When MnS2 (Pa-3) is measured, the formation enthalpy is -223.9 kJ/mol, or -0.7735 eV/atom (298 K). We ran GGA-PBEsol on hauerite (MnS2) (space group Pa-3) and found that its energy of formation is -0.58 eV/atom.

We ran GGA-PBE on BaIn2O4 (space group P2_1/c, monoclinic) and found that its energy of formation is -1.86 eV/atom.

Experiment gives YIr2 (Fd-3m) a formation enthalpy of -178.2 kJ/mol (powder, direct synthesis calorimetry at 1473 K). We ran optB86b-vdW on cubic Laves phase YIr2 and found that its energy of formation is -0.82 eV/atom.

In the lab, K2CrO4 (Pnma) shows a formation enthalpy of -1403.7 kJ/mol (298 K). We ran HSE06 hybrid DFT on tarapacaite (K2CrO4) and found that its energy of formation is -1.85 eV/atom.

We ran BLYP on Ga4SnS7 (space group Pc, monoclinic) and found that its energy of formation is -0.67 eV/atom.

As measured, LiH (Fm-3m) has a formation enthalpy of -21.34 kcal/mol (298 K, reaction calorimetry with water). We ran PBE+D3 on NaCl-type LiH and found that its energy of formation is -0.50 eV/atom.

When HoIr2 (space group Fd-3m) is calculated with HSEsol, the energy of formation is -0.90 eV/atom.

When Mn5Si3O12 (space group Ia-3d, cubic) is calculated with vdW-DF2, the energy of formation is -2.26 eV/atom.

We ran revPBE+D3 on skutterudite CoAs3 (space group Im-3, cubic) and found that its energy of formation is -0.33 eV/atom.

When Ba2GdInTe5 (space group Cmc2_1, orthorhombic) is calculated with HSE06 hybrid DFT, the energy of formation is -1.52 eV/atom.

We ran vdW-DF2 on CsLiSO4 (space group Pnma) and found that its energy of formation is -1.98 eV/atom.

As measured, ScN (Fm-3m) has a formation enthalpy of -75 kcal/mol (298 K). We ran vdW-DF3-opt2 on rock-salt ScN (space group Fm-3m) and found that its energy of formation is -2.16 eV/atom.

We ran r²SCAN+rVV10, corrected for spin-orbit coupling on Pb2MnO4 (space group P-42_1c, tetragonal) and found that its energy of formation is -1.59 eV/atom.

We ran DFT-LDA on BaSn2S5 (space group Pccn, orthorhombic) and found that its energy of formation is -0.90 eV/atom.

When Ta2AlC MAX phase (space group P63/mmc) is calculated with r²SCANh, the energy of formation is -0.63 eV/atom.

When Cd4As2I3 (space group Pa-3, cubic) is calculated with B3LYP, the energy of formation is -0.49 eV/atom.